DFT results

AlP in I-43d, #220 by DFT (r2SCAN) => mass per unit volume 2.43 g cm⁻³, cohesive energy Ec 4.00 eV atom⁻¹; vs experiment: AlP (cubic, F-43m): density 2.4 g/cm³ (300 K); AlP (zincblende, F-43m): cohesive energy 198 kcal/mol
CdCu4Sc in F-43m, #216 by DFT (r2SCAN) => shear modulus of elasticity 60 GPa, elastic modulus 156 GPa
HfLu2O4S in R-3m, #166 by DFT (r2SCAN) => mass per unit volume 9.55 g cm⁻³, cohesive energy Ec 7.20 eV atom⁻¹
2H-WSeS in P63mc by HSE06 with spin-orbit coupling => calculated Eg 1.37 eV; vs experiment: WSeS (P3m1): optical gap 1.89 eV (film, 1 layer, 4 K, reflectance contrast and photoluminescence)
MgLa2BaSe5 in Pnma, #62 by r²SCAN+rVV10 => mean atomic volume 29.1 A^3/atom
Ti24Ge5N21 in P-3m1, #164 by DFT (r2SCAN) => E_form -1.69 eV atom⁻¹
C49 HfGe2 by DFT (r2SCAN) => K0 121 GPa
LiRhAl2 in Fm-3m by DFT (r2SCAN) => E_form -0.74 eV atom⁻¹
HfTh6CeO16 in F-43m, #216 by r²SCAN, of the electrons alone, at long wavelengths => n_max − n_min 0.000, refractive index 2.190
Li2V7S8 in P-3m1 by hybrid DFT (HSE06) => calculated Eg 2.62 eV
Ti3Ag2Al4 in P-3m1 by DFT (r2SCAN) => net spin moment 0.00 μ_B/atom
Pb2WMoO8 in I-4 by r²SCAN+rVV10 => K0 80 GPa
SrSi2S5 in I-42d, #122 by hybrid DFT (HSE06) => calculated minimum direct band gap 3.81 eV, calculated Eg (with SOC) 3.78 eV
BiNb5O15 in P-1 by DFT (r2SCAN) => E_form -2.53 eV atom⁻¹
Ti4Ga2N3(0001) surface in R-3m, #166, sites: 2 by RPA, on RPBE's structures => CO adsorption energy (RPA) 0.00 eV
AlInO3 in R3c, #161 by G₀W₀@r²SCAN (with r²SCAN's spin-orbit coupling added) => calculated difference between the direct and fundamental band gaps (G0W0+SOC) 0.00 eV
W7LaCa7SbO32 in P-4, #81 by DFT (r2SCAN) => K0 86 GPa
Os2RuZr3B3(211) surface in Pmma, #51 by DFT (r2SCAN) => surface energy per unit area 2.78 J m-2
In10Nb3Zr in Amm2, #38 by DFT (r2SCAN) => K0 94 GPa
Zn3Ni5B2 in P4/mbm, #127 by DFT (r2SCAN) => mean atomic volume 10.3 A^3/atom
Ho2Te3 in C2/m by hybrid DFT (HSE06) (remark: 4f levels left out) => calculated minimum direct band gap 1.99 eV, calculated Eg (with SOC) 1.11 eV
GaCuLi2Cs2S4 in Ibam, #72 by hybrid DFT (HSE06) => calculated minimum direct band gap 3.60 eV, calculated Eg (with SOC) 3.56 eV
Nb2CuSr3O9(110) surface in C2/m, #12 by r²SCAN+U+rVV10 => surface energy per unit area 1.31 J m-2
Pb2AcBr2F5 in P63/mmc by r²SCAN+rVV10 => shear modulus of elasticity 15 GPa, elastic modulus 39 GPa
Ti3Sc2C4 in C2/m, #12 by DFT (r2SCAN) => E_form -0.81 eV atom⁻¹
ZrAlTe in P4/nmm, #129 by DFT (r2SCAN) => K0 86 GPa
Zn11Rb8GeS16 in C2, #5, Li(Zn) by r²SCAN, against HSE06's band edges => EA − EV 1.26 eV, depth ΔE of the deepest defect level from the closer of Ec and Ev 1.26 eV
CoMnAs in Pnma, #62 by DFT (r2SCAN) => mean atomic volume 13.3 A^3/atom
ordered In0.5Al0.5Se in C2/c, #15 by derived from HSE06, and from the study of doping limits (r²SCAN, against HSE06's band edges) => doping-limit window width 0.51 eV
Pt2Mo(001) surface in Immm, #71 by DFT (r2SCAN) => surface energy per unit area 2.50 J m-2
BiAuOs2Hf3 in I4/mmm, #139 by DFT (r2SCAN) (remark: with spin-orbit coupling) => energy above the convex hull of competing phases 92 meV atom⁻¹
LaTaO4 in I41/a by hybrid DFT (HSE06) => calculated Eg 6.38 eV